PBEsol+SOC predicts that a (0001) slab of ruthenium (film thickness 17.2 Å) (remark: doubtful: it includes the strain energy of another functional's geometry) has a surface energy of 3.03 J/m^2. DFT-LDA predicts that a freestanding sheet of ScSbTe3 (P2/m) (3 layers thick) has an IP of 5.38 eV. DFT (PBE) gives a (010) slab of cadmium stannate (Pbam) (film thickness 10.1 Å) an electron affinity of 5.23 eV. DFT (PBEsol) gives Bi2GdO4Cl (P4/mmm) a calculated energy gap of 0.77 eV. Experiment gives it a band gap of 2.34 eV (powder, diffuse reflectance). DFT (PBEsol) gives a (100) slab of SnAl3 (I4/mmm) (film thickness 6.4 Å) an average DOS within approximately ±0.2 eV of the Fermi level of 0.437 states/eV per atom. DFT (PBEsol) gives a (10-10) slab of ordered Ge0.75Si0.25 (P6_3mc) (d_slab = 6.9 Å, hydrogen termination) an IP of 4.53 eV. r2SCAN meta-GGA predicts that V_N[0] (site 1 of 6) in ordered In0.875Al0.125N (Cm) (32-atom supercell) has an average displacement of first-nearest-neighbor atoms away from the defect site of 0.021 angstrom and a max. displacement of host atoms of 0.454 angstrom. DFT (PBE) gives O_N (site 1 of 6) in AlIn2N3 (P3m1) (1 out of 18) a lattice parameter along the a axis of 3.428 angstrom, a lattice parameter c of 16.89 angstrom, a ⟨dNN⟩ (dopant site, 4-fold coordination) of 2.187 angstrom and a relative variation of the volume per atom of 0.900 %.